Computed values

[r2SCAN+D3(BJ)-ATM] LaTaN₂O in P2₁/m: hole effective mass m_h* harmonically averaged over directions = 1.032 mₑ
[PET-OMat-S (machine-learned potential)] NiCu2Al3 in P4/mmm: ΔH_f = -0.35 eV per atom
[PBEsol] LiAgSO₄ in I4̄, (1 0 0) facet, 5.1 Å film: E_vac − E_VBM = 6.61 eV
[r2SCAN+SOC] Ba₂Pd₄SbBi₃ in C222, Pb_Bi defect (4-fold site), 1 in 9: mean density of states in a window of roughly ±0.4 eV centred on E_F = 0.514 states/eV per atom
[HSE06] BaCuBi in P6̄m2: mean density of states in a window of roughly ±0.4 eV centred on E_F = 0.104 states/eV per atom
[PBEsol] CoNiCu₄ in R3̄m, (112̄0) facet, 3.8 Å film: work function φ = 4.76 eV
[PBEsol+D3(BJ)] Sr₂GaSiN in P2₁/m (remark: doubtful: it includes the strain energy of another functional's geometry): ΔH_f = -0.67 eV per atom
[B3LYP] YbLu3O4Cl4 in Pm (remark: 4f levels left out): calculated band gap = 6.40 eV
[r2SCAN] In₆GaAs₇ in Cm, Te_As defect (site 3 of 7), 1 in 21 (remark: doubtful): energy of substitution = 0.34 eV
[r2SCAN+SOC] MgIrAgIn in F4̄3m (remark: doubtful: it includes the strain energy of another functional's geometry): ΔH_f = -0.21 eV per atom
[r2SCAN] Pt9Ge5As in P21/m, middle pair (remark: doubtful): pair association energy (negative favors association) = 0.047 eV
[HSE06] ordered Ta₀.₇₅Nb₀.₂₅S₂ in Immm: mean density of states in a window of roughly ±0.4 eV centred on E_F = 0.389 states/eV per atom
[r2SCAN] Mn4Al13Si4 in I-4m2, Cu substituting for Mn, 1 in 8 (remark: doubtful): mean density of states in a window of roughly ±0.4 eV centred on E_F = 0.380 states/eV per atom, degree of spin polarisation around E_F = 11.67 %
[LDA] Ba4PdP2 in I-42d, Cu substituting for Pd, 1 in 4 (remark: doubtful: it includes the strain energy of another functional's geometry): energy of substitution = 1.15 eV
[optB88-vdW] ordered Na₀.₈Li₀.₂I in Immm, (1 0 0) facet, 8.9 Å film: EA = 2.09 eV
[HSE06] Cu₃BiO₄ in Pm3̄n, neutral Hᵢ defect, 32-atom cell: mean density of states in a window of roughly ±0.4 eV centred on E_F = 0.262 states/eV per atom
[LDA] Pb3Cd3S5Se in P1, neutral Cd-on-Pb antisite (site 2 of 3), 24-atom cell, from the pure elements (remark: doubtful: it includes the strain energy of another functional's geometry): formation energy = 0.28 eV
[rSCAN] Li₄RuH₆ in R3̄c, neutral V_Ru defect, 44-atom cell, from the pure elements (remark: doubtful: it includes the strain energy of another functional's geometry): formation energy = 6.51 eV
[PBEsol] Cs2PdTe2 in Immm, (100) surface, 8.1 Å film: E_surf = 0.48 J/m^2
[r2SCAN] NiAgAl₂ in P4/mmm, Pt_Ni defect, 1 in 8: mean density of states in a window of roughly ±0.4 eV centred on E_F = 0.260 states/eV per atom
[HISS] Sc₂RuZn₂ in I4/mmm, (1 1 0) facet, 6.8 Å film (remark: doubtful): mean density of states in a window of roughly ±0.2 eV centred on E_F = 0.343 states/eV per atom
[HSE06] barium metaniobate in Pbam: lattice constant a = 6.103 Å, cell parameter along the b axis = 10.51 Å, cell parameter along the c axis = 3.877 Å
[r2SCAN] BaGdAuSe₃ in Cmcm: maximum local spin moment = 7.014 μ_B
[r2SCAN] BaGe₇P₁₂ in R3̄: ΔH_f = -0.22 eV per atom
[HSE12s] ZrNiCuZn in F-43m: mean density of states in a window of roughly ±0.4 eV centred on E_F = 0.594 states/eV per atom
[SevenNet-l3i5+D3(BJ) (machine-learned potential)] Cs₃IrH₆ in Fm3̄m: bulk modulus = 31 GPa
[HSE06] Rh₃Sn₄ in R3̄m, Cu_Rh defect (next to 2 Rh and 6 Sn), 1 in 12: mean density of states in a window of roughly ±0.4 eV centred on E_F = 0.312 states/eV per atom
[HSE06] Ti₃Co₂Au₃ in P6̄2m, (101̄0) facet, 5.9 Å film: work function φ = 4.09 eV
[r2SCAN] alpha-BFO, K_Bi defect, 1 in 8 (remark: doubtful): calculated largest spacing between adjacent energy levels near the Fermi level = 0.809 eV, calculated electronic gap between occupied and empty levels = 0.809 eV
[GAM] CoPd in R3̄m: total magnetic moment per atom = 1.06 μ_B/atom [lab value: CoPd (alloy, Fm-3m): saturation moment per atom 1.165 μB (magnetic induction)]
[r2SCAN+SOC] BaRh₆Ge₄ in P6̄m2, neutral Ba_Rh defect (5-fold site), 33-atom cell, from the pure elements (remark: doubtful: it includes the strain energy of another functional's geometry): formation energy = 4.53 eV
[rev-vdW-DF2] L12 Ni₃Ge, Nb_Ni defect, 1 in 24 (remark: doubtful: it includes the strain energy of another functional's geometry): energy of substitution = 0.87 eV